First-principles data

Crystal & Space group & System & Method & Remark & Result & measured \\
\hline
GaHg$_{2}$CuSe$_{4}$ & I$\bar{4}$, No. 82 & +1.5% shear strain between [110] and [001] & r2SCAN & - & lowest optical phonon at the zone centre (negative if imaginary) 28.70 cm⁻¹ & - \\
WPbBaO$_{6}$ & P312, No. 149 & - & PBEsol & - & static dielectric constant 26 & - \\
NbTaLi$_{2}$O$_{6}$ & Amm2, No. 38 & - & r2SCAN & - & formation energy -2.7 eV/atom & - \\
vanadium diphosphide (VP$_{2}$) & C2/m, No. 12 & +1.6% uniaxial strain along [001], other dimensions held & HSE06 & - & calculated band gap 0.0 eV & - \\
Hf$_{2}$Y & R$\bar{3}$m, No. 166 & - & PBEsol & doubtful & Drude plasma energy (along c) 3.467 eV & - \\
Co$_{8}$Ru & I4/mmm, No. 139 & - & HLE17 & - & calculated band gap 0.0 eV & - \\
pyrochlore-type scandium pyrosilicate & - & at 8 GPa & MS0 & - & volume 9 Å³/atom & Sc2Si2O7 (C2/m) at ambient pressure: volume = 11.47 Å³/atom (diffraction) \\
SnGeO$_{2}$ & P4/nmm, No. 129 & +1% uniaxial strain along [100] & HSE06 & - & calculated band gap 1.2 eV & - \\